Computed values

When CdSnMgO3 [Pmm2, #25] (at 12 gigapascals) is calculated with r²SCAN, the conduction-band effective mass is 0.21 m0. When PZT 50/50 [P4mm, #99] ((100)-plane biaxial strain: -1.2%) is calculated with GGA-PBE, the cell parameter along the c axis is 8.804 Å, the mass density is 7.671 g/cm^3, the mean NN distance is 2.067 Å, the shortest Pb–X distance (X in the first shell) is 2.497 Å, the maximum first-shell Pb–neighbour separation r_max is 2.551 Å and the ε_⊥ (normal to the (100) plane) is 0.925 %. When MoPb2 [P6222, #180] is calculated with GGA-PBE, the atomic volume is 23 Å³ per atom. When an isolated sheet of indium monosulfide is calculated with HSE06+D3(BJ)-ATM, the calculated minimum vertical band gap is 2.936 eV. When ScAl3N4 [Pm-3m, #221] (at 8 gigapascals) is calculated with PBE0, the calculated minimum vertical band gap is 4.112 eV. In the lab, In3PAs2 (alloy, F-43m) shows a band gap of 0.7 eV (0 K, transmission edge and photoluminescence). We ran HSE on In3PAs2 [Pmm2] and found that its calculated bandgap energy is 0.7 eV. We ran GGA-PBE on beta-tin-type indium(III) antimonide and found that its N(E_F) is 0.421 states/eV per atom and its Fermi velocity averaged over the Fermi surface is 11.93 10⁵ m/s. When La2FeAlO6 [R-3, #148] ((0001)-plane biaxial strain: -3%) is calculated with GGA-PBEsol (remark: doubtful), the total magnetic moment per atom is 0.1 μ_B/atom. We ran PET-OMAD-S (machine-learned potential) on WMo3N4 [P-3m1, #164] ((0001)-plane biaxial strain: -2%) and found that its atomic volume is 10 Å³ per atom. When TiMoSe2Te2 [P-6m2, #187] ((0001)-plane biaxial strain: -1.6%) is calculated with PBE+D3(BJ), the ε_⊥ (normal to the (0001) plane) is 1.016 %. When yttrium nickel borocarbide [I4/mmm, #139] ((110)-plane biaxial strain: +3%) is calculated with GGA-PBE, the atomic volume is 11 Å³ per atom. We ran GGA-PBE on Ag2Cu2Cl3Br [Pmm2] (remark: doubtful) and found that its DOS within ~0.2 eV of E_F is 0.046 states/eV per atom.